Crystal	Space group	System	expt.	Theory	Volume [Å³ per atom]
Ti6CoAg	I4/mmm	-	-	r²SCAN+rVV10	16
PbTe	Pm-3m	-	PbTe (Fm-3m): volume 29.18 Å³/atom (diffraction)	PET-MAD-S 1.6 (machine-learned potential)	32
K2HfHF5	Amm2	at 16 GPa	-	hybrid DFT (HSE06)	11
TiTa3C4	C2/m	-	-	DFT (r2SCAN)	11
InAl3O6	C2/m	-	-	SevenNet-0 (machine-learned potential)	11
NbV4Rh	F-43m	[001] axis strained uniaxially by +3%	-	hybrid DFT (HSE06)	14
BaPdF5	Immm	-0.5% biaxial strain in the (001) plane	-	MACE-MPA-0 (machine-learned potential)	20
Sn4S6SeTe	R3m	-	-	DFT (PBEsol)	25